Computed values

Task: estimate the PET-OMat-S (machine-learned potential) result for Cr2NCl [P3m1].
Answer: ΔEf -0.40 eV/atom

Q: What does PBE give for GeSn2C2 [Imm2] (remark: doubtful: it includes the strain energy of another functional's geometry)?
A: The ΔEf is 0.94 eV/atom.

Task: estimate the LAK result for Ca2InTaO6 [I4/m] (remark: doubtful: it includes the strain energy of another functional's geometry).
Answer: ΔEf -3.00 eV/atom

Q: What does LDA give for Sr2AlNbO6 [P4/mmm] (remark: doubtful: it includes the strain energy of another functional's geometry)?
A: The ΔEf is -3.36 eV/atom.

Task: estimate the SCAN result for TiPt2Se6 [P-3m1] (remark: doubtful: it includes the strain energy of another functional's geometry).
Answer: ΔEf -0.73 eV/atom

Q: What does optB88-vdW give for Al5GaN6 [P31m] (remark: doubtful: it includes the strain energy of another functional's geometry)?
A: The ΔEf is -1.66 eV/atom.

Task: estimate the PW91 result for NaAlMo2O8 [P2] (remark: doubtful: it includes the strain energy of another functional's geometry).
Answer: ΔEf -2.19 eV/atom

Task: estimate the PBE result for K5AgTe3 [P-62m].
Answer: ΔEf -0.80 eV/atom

Task: estimate the PBEsol result for CaHgI3 [R3c].
Answer: ΔEf -1.11 eV/atom

Task: estimate the PBE+U result for TlNiHfF7 [Cmcm].
Answer: ΔEf -3.21 eV/atom

Q: What does MACE-MPA-0 (machine-learned potential) give for KNbO3 [C2/m]?
A: The ΔEf is -2.52 eV/atom.
Experiment gives KNbO3 (orthorhombic perovskite, Amm2) a formation enthalpy of -1336 kJ/mol (powder, 298 K, oxide melt solution calorimetry with thermochemical cycle).

Task: estimate the MACE-MPA-0 (machine-learned potential) result for Ag2CuIn [P3m1].
Answer: ΔEf 0.11 eV/atom

Q: What does r2SCAN+rVV10 give for FePSe3 [R-3]?
A: The ΔEf is -0.15 eV/atom.

Task: estimate the r2SCAN result for Hf3ZrO8 [Amm2].
Answer: ΔEf -3.85 eV/atom

Task: estimate the PBEsol result for ZrSiGe2 [P3m1].
Answer: ΔEf -0.14 eV/atom

Task: estimate the PBE result for Pb3ZrNb2O9 [Pmm2].
Answer: ΔEf -2.16 eV/atom

Task: estimate the LAK result for Ta3NbC4 [Pmmm] (remark: doubtful: it includes the strain energy of another functional's geometry).
Answer: ΔEf -0.66 eV/atom

Task: estimate the LDA result for ReVS4 [P-3m1] (remark: doubtful: it includes the strain energy of another functional's geometry).
Answer: ΔEf -0.86 eV/atom

Task: estimate the r2SCAN result for W2Fe4ZnSn [R-3m] (ferromagnetic configuration) (remark: doubtful: it includes the strain energy of another functional's geometry).
Answer: ΔEf 0.32 eV/atom

Task: estimate the optB86b-vdW result for PdS2 [Pbca] (remark: doubtful: it includes the strain energy of another functional's geometry).
Answer: ΔEf -0.40 eV/atom
Experiment gives it a formation enthalpy of -19.4 kcal/mol, or -0.28 eV/atom (298 K).

Task: estimate the SevenNet-0 (machine-learned potential) result for Hf3CN2 [C2/m] (C2/m atomic arrangement with 44% mixed pairs).
Answer: ΔEf -1.58 eV/atom

Q: What does LDA give for Cu2NiO3 [P42/mmc]?
A: The ΔEf is -0.95 eV/atom.

Task: estimate the PET-MAD-S 1.6 (machine-learned potential) result for PdAg2Cu3Sn2 [Pm].
Answer: ΔEf -0.01 eV/atom

Q: What does PBEsol give for rock-salt ZrC?
A: The ΔEf is -0.95 eV/atom.
In experiments on ZrC (Fm-3m), the formation enthalpy is -44.4 kcal/mol (298 K).